Simulation summary

According to r2SCAN, CH6B6As (P-3m1) has a volume per atom of 10 Å^3/atom. At the r2SCAN level, cubic H₃RuY (Pm3̄m, cubic) shows a volume per atom of 10 Å^3/atom. According to r2SCAN, orthorhombic Br₂O₄Sr₃Te (Amm2, orthorhombic) has a volume per atom of 21 Å^3/atom. At the r2SCAN+rVV10 level, tetragonal Ca₂Ir (I4/mcm, tetragonal) shows a volume per atom of 25 Å^3/atom. At the r2SCAN+rVV10 level, hexagonal BiKSr (P6₃/mmc, hexagonal) shows a volume per atom of 36 Å^3/atom. At the r2SCAN level, Y2Ru2I (R-3m) shows a volume per atom of 26 Å^3/atom. At the r2SCAN level, rhombohedral As₂HfK₂O₆ (R3̄m, rhombohedral) shows a volume per atom of 16 Å^3/atom. At the rev-vdW-DF2 level, K3NaH4 (Pm-3m) shows a volume per atom of 20 Å^3/atom. At the rev-vdW-DF2 level, CdGa2I2Br6 (P-3) shows a volume per atom of 36 Å^3/atom. According to r2SCAN, rhombohedral LaS₂Sc (R3̄m, rhombohedral) has a volume per atom of 21 Å^3/atom. According to r2SCAN+rVV10, monoclinic Mo₂O₈RbSb (P2/c, monoclinic) has a volume per atom of 16 Å^3/atom. At the HSE06 level, tetragonal Cu₂MgSe₄Si (I4̄, tetragonal) shows a volume per atom of 22 Å^3/atom. When Cu2MgSe4Si (Pmn21) is measured, the volume is 21.98 Å³/atom (293 K, diffraction). According to r2SCAN, monoclinic NiSe₂Zr (P2₁/m, monoclinic) has a volume per atom of 20 Å^3/atom. At the r2SCAN level, PtSn4-type IrSn₄ shows a volume per atom of 23 Å^3/atom. In the lab, IrSn4 (I41/acd) shows a volume of 22.66 Å³/atom (diffraction). At the r2SCAN+rVV10 level, CeNCl (P4/nmm) shows a volume per atom of 18 Å^3/atom. According to r2SCAN+rVV10, orthorhombic BeSb₂Sr₂ (Ibam, orthorhombic) has a volume per atom of 30 Å^3/atom. At the r2SCAN level, rhombohedral NaNb₃O₁₂Sr₄ (R3̄, rhombohedral) shows a volume per atom of 13 Å^3/atom. At the r2SCAN+rVV10 level, ZrSnF6 (P2/c) shows a volume per atom of 13 Å^3/atom. Experiment gives it a volume of 13.83 Å³/atom (295 K, diffraction). According to PBEsol, cubic CaGa₃ (Pm3̄m, cubic) has a volume per atom of 19 Å^3/atom. According to r2SCAN, hexagonal PtTl (P6₃/mmc, hexagonal) has a volume per atom of 21 Å^3/atom. At the r2SCAN+D4 level, SiNF (Pca21) shows a volume per atom of 11 Å^3/atom. According to r2SCAN, tetragonal SbTa₂Ti₃ (P4/mmm, tetragonal) has a volume per atom of 18 Å^3/atom. At the r2SCAN+rVV10 level, PbReO4I (Pmn21) shows a volume per atom of 19 Å^3/atom. At the r2SCAN level, cubic CdInLiMg (F4̄3m, cubic) shows a volume per atom of 20 Å^3/atom.